Calculations on Li5FeO4 in Aea2 with DFT (PBE) yield a volume per atom of 9.8 Å3/atom. When Li5FeO4 (Pbca) is measured, the volume is 9.72 Å³/atom (diffraction).

Calculations on KNbF6 (potassium hexafluoroniobate) in P-31c with HSE06 hybrid DFT yield a calculated Eg of 7.76 eV.

Calculations on K2HgSnTe4 in I-42m with HSE06 hybrid DFT yield a calculated Eg of 1.18 eV.

With r²SCAN+rVV10, we obtain for GdOBr (gadolinium oxybromide) in R-3m an E_form of -3.17 eV per atom.

Calculations on ThGeI6 in P-31c with HSE06 hybrid DFT yield a calculated direct band gap of 2.85 eV.

Calculations on MnNH in P4/nmm with r²SCAN+rVV10 yield a theoretical density of 3.90 g cm⁻³ and a cohesive energy of the solid of 3.97 eV per atom.

Calculations on Ni2H in P-3m1 with r2SCAN meta-GGA yield a volume per atom of 7.7 Å3/atom.

With r2SCAN meta-GGA, we obtain for PbCu2O4 in I41/a a theoretical density of 8.64 g cm⁻³, an E_compound − E_competing phases of 3 meV per atom and a cohesive energy of the solid of 3.96 eV per atom.

Calculations on LaPtIn in P-62m with r2SCAN meta-GGA yield a volume per atom of 24.0 Å3/atom.

With r²SCAN+U, we obtain for TiRuO4 in I41/a a theoretical density of 5.58 g cm⁻³ and an E_compound − E_competing phases of 42 meV per atom.

With HSEsol, we obtain for Cs2TiF6 in P-3m1 a volume per atom of 18.1 Å3/atom. Measurements on it find a volume of 18.59 Å³/atom (295 K, diffraction).

With r2SCAN meta-GGA, we obtain for GdIrBi in Pnma a volume per atom of 22.9 Å3/atom.

Calculations on Mn2NiSb2 in P-6m2 with r2SCAN meta-GGA yield an E_form of -0.18 eV per atom.

Calculations on Zn2GeS4 in I-4 with r2SCAN meta-GGA yield a magnetic moment per atom of 0.00 μ_B/atom.

With DD-r²SCANH, we obtain for K2TiP2 in I-42d a DD-r2SCANH minimum direct gap minus fundamental gap of 0.00 eV.

Calculations on KPtIO6 in P312 with G₀W₀@r²SCAN (with r²SCAN's spin-orbit coupling added) yield a smallest direct bandgap in single-shot GW (G₀W₀) with spin–orbit effects of 4.15 eV and a calculated difference between the direct and fundamental band gaps (G0W0+SOC) of 0.03 eV.